[HSE06] CsMg4As3 in P4/mmm, #123, neutral Cs vacancy, relative to the pure elements, supercell of 32 atoms (remark: doubtful: it includes the strain energy of another functional's geometry): defect formation energy = 3.35 eV
[r2SCAN] Ti4NbAl5 in Cm, #8: a-axis length = 17.52 angstrom, unit-cell parameter b = 2.896 angstrom, c-axis lattice parameter = 6.678 angstrom
[PBEsol] orthorhombic ruthenium diboride, Ga substituting for B, 25% Ga doping: DOS within ~0.4 eV of E_F = 0.291 states/eV per atom
[PBEsol] La2AgGa10 in C2/m, #12: DOS within ~0.4 eV of E_F = 0.304 states/eV per atom
[HSE06] Ca2MoO5 in C2, #5, (1 0 0)-oriented surface, film thickness 4.3 Å: theoretical E_gap = 3.85 eV
[r2SCAN] Ta3Cr, thin (110)-oriented layer, thickness ≈ 9 Å, W substituted for the outermost Cr: theoretical E_gap = 0.00 eV
[HSE06] cubic perovskite STO, Cu substituting for Ti, substitution level 1/7 (remark: doubtful: the moment doesn't fit the electron count, so bands are partly filled on this k-mesh): theoretical maximum bandgap in the neighbourhood of the Fermi energy = 2.060 eV, theoretical occupied-unoccupied gap = 0.000 eV, total spin magnetic moment of the cell = 2.522 μB, maximum atom-resolved spin moment = 1.060 μB [measured: undoped SrTiO3 (Pm-3m): band gap 3.2 eV (powder, photoelectrochemical photocurrent spectrum)]
[BEEF-vdW] TaCo7 in Fm-3m, #225, Mo substituting for Ta, substitution level 1/4 (remark: doubtful): total spin magnetic moment of the cell = 34.83 μB
[r2SCAN] BaAgVTe3 in P21/m: magnetic moment = 0.34 μ_B/atom
[r2SCAN] PtCoO2 delafossite, Au substituting for Pt, substitution level 1/7 (remark: doubtful: the average over energy may be far from the value at the Fermi level itself, and can even change the other way): DOS within ~0.4 eV of E_F = 0.195 states/eV per atom
[HSE06] LiTl2TiCl6 in R-3, #148, (10-10)-oriented surface, film thickness 4.0 Å: maximum atom-resolved spin moment = 0.840 μB
[PBEsol] Y3ZnGa2 in P-3m1, #164: average volume per atom = 21.8 Å³ per atom